Calculated properties

1. AlRu2Nb (Fm-3m): r²SCAN lattice parameter a 6.154 Å, mass density 9.177 g cm⁻³, mean NN distance 2.665 Å; vs experimental value: a = 6.135 Å (diffraction)
2. Ga2BN2P (Imm2): HSE06 lattice parameter a 3.199 Å, unit-cell edge length b 9.281 Å, lattice parameter c 4.673 Å, mass density 5.010 g cm⁻³, mean NN distance 1.784 Å, mean separation ⟨d⟩ between phosphorus and its 2 closest neighbors 1.986 Å
3. HfMgN2 (R-3m), at a pressure of 10 GPa: r²SCAN lattice parameter a 3.131 Å, lattice parameter c 15.03 Å, mass density 9.015 g cm⁻³, mean NN distance 2.185 Å, d_min(Hf–first shell) 2.171 Å, longest Hf–X distance (X = first-shell neighbor) 2.171 Å
4. CsKWO2F4 (Cm): r²SCAN (remark: doubtful: two programs disagree under PBEsol) lattice parameter a 10.93 Å, lattice parameter c 4.973 Å, mean separation ⟨d⟩ between cesium and its 12 closest neighbors 3.178 Å
5. TaHf3N4 (Pmm2), uniaxial strain ∥ [100]: +0.75%: r²SCAN lattice parameter a 3.117 Å, unit-cell edge length b 5.447 Å, lattice parameter c 5.357 Å, mass density 14.10 g cm⁻³, mean NN distance 2.233 Å, d_min(Hf–first shell) 2.242 Å
6. Zn2CdMgS4 (R3m): r²SCAN lattice parameter a 3.938 Å, lattice parameter c 38.87 Å, mass density 3.777 g cm⁻³, mean NN distance 2.375 Å
7. Mg4Cl3FAt4 (I-42m): HSE06+D3 lattice parameter a 5.947 Å, lattice parameter c 18.84 Å, mass density 5.295 g cm⁻³, mean NN distance 2.605 Å
8. HfScAu8Zn2 (P-1), at 1.5 GPa: r²SCAN lattice parameter a 4.986 Å, unit-cell edge length b 6.962 Å, lattice parameter c 7.093 Å, mass density 15.47 g cm⁻³, mean NN distance 2.762 Å, d_min(Zn–first shell) 2.688 Å
9. Nb5Ga (P2/m), +0.75% uniaxial strain along [100]: r²SCAN lattice parameter a 4.506 Å, unit-cell edge length b 3.432 Å, lattice parameter c 7.160 Å, mass density 8.441 g cm⁻³, mean NN distance 2.804 Å, d_min(Nb–first shell) 2.774 Å
10. CaS3 (Aea2), (001) biaxial strain, ε = -1.5%: r²SCAN lattice parameter a 6.621 Å, unit-cell edge length b 7.672 Å, lattice parameter c 6.954 Å, mass density 2.562 g cm⁻³, mean NN distance 2.268 Å, d_min(S–first shell) 2.072 Å
11. Sn3O4 (P21/c): r²SCAN+rVV10 lattice parameter a 8.146 Å, unit-cell edge length b 4.844 Å, lattice parameter c 5.751 Å, mass density 6.172 g cm⁻³, mean NN distance 2.065 Å, conventional-cell β 94.88 °
12. Ni2ScSi2 (I4/mmm): r²SCAN lattice parameter a 3.797 Å, lattice parameter c 9.514 Å, mass density 5.292 g cm⁻³, mean NN distance 2.389 Å; vs experimental value: a = 3.806, c = 9.579 Å (tetragonal)